Computed values

When cubic CoRu2Sb [Fm-3m] is calculated with DFT-LDA, the volume is 14 Å3/atom.
When trigonal BaCaAg2As2 [P-3m1] is calculated with BEEF-vdW, the volume is 26 Å3/atom.
We ran DFT (PBEsol) on tetragonal SrMoNO2 [P4/mmm] and found that its volume is 12 Å3/atom.
When C16H22Br6F2As2Sn [P-1] is calculated with HSE06+D3(BJ), the volume is 14 Å3/atom.
When orthorhombic Ru6Cd5P [Immm] (at p = 10 GPa) is calculated with HSE06 hybrid DFT, the volume is 15 Å3/atom.
When trigonal Nb3Co8Pt [P3m1] (at p = 6 GPa) is calculated with r2SCAN meta-GGA, the volume is 12 Å3/atom.
When tetragonal Sr2MnNbO6 [I4/m] is calculated with DFT (PBEsol), the volume is 12 Å3/atom.
We ran DFT-LDA on cubic Cs2AgBiBr6 [Fm-3m] and found that its volume is 33 Å3/atom.
When trigonal Mg2Ga2S5 [P-3m1] is calculated with BEEF-vdW, the volume is 21 Å3/atom.
We ran r2SCAN meta-GGA on monoclinic LaAlSe2 [Cm] (at p = 3 GPa) and found that its volume is 24 Å3/atom.
We ran r2SCAN+rVV10 on rhombohedral Cu3AuSn6 [R-3m] and found that its volume is 21 Å3/atom.
When cubic BaPbHf2O6 [Fm-3m] is calculated with DFT-LDA, the volume is 14 Å3/atom.
We ran PET-OMAD-S (machine-learned potential) on monoclinic MgZn3TeSe3 [Cm] and found that its volume is 25 Å3/atom.
We ran DFT (PBEsol) on Yb2O2S [P-3m1] (at 3 GPa) and found that its volume is 15 Å3/atom.
When monoclinic C8H2I4O4 [C2/m] (at p = 4.5 GPa) is calculated with rVV10, the volume is 15 Å3/atom.
We ran r2SCAN meta-GGA on trigonal GeSi5 [P-3m1] and found that its volume is 21 Å3/atom.
When orthorhombic Cr6FeCoB4 [Amm2] (ε_biax = -0.8% in the (001) plane) is calculated with DFT (PBEsol), the volume is 9 Å3/atom.
When cubic Ba2IrPtSe6 [Fm-3m] (at p = 2 GPa) is calculated with r2SCAN meta-GGA, the volume is 25 Å3/atom.
We ran PET-OMat-S (machine-learned potential) on NpRu2 [Fd-3m] and found that its volume is 17 Å3/atom. Experiment gives it a volume of 17.20 Å³/atom (diffraction).
When rhombohedral Ta2W4Mo [R-3m] (ε_[0001] = -2.4%, uniaxial) is calculated with DFT (PBEsol), the volume is 16 Å3/atom.
When tetragonal TiIr (ε_[001] = -0.8%, uniaxial) is calculated with vdW-DF-cx, the volume is 15 Å3/atom. Measurements on unstrained TiIr (P4/mmm) find a volume of 14.74 Å³/atom (diffraction).
We ran r2SCAN meta-GGA on BaCdAsF [P4/nmm] and found that its volume is 23 Å3/atom.
When monoclinic Nb2NiBi [P21/m] is calculated with HISS, the volume is 18 Å3/atom.
When CaLaSe2 [P4/mmm] (-1.5% biaxial strain in the (001) plane) is calculated with DFT (PBEsol), the volume is 26 Å3/atom.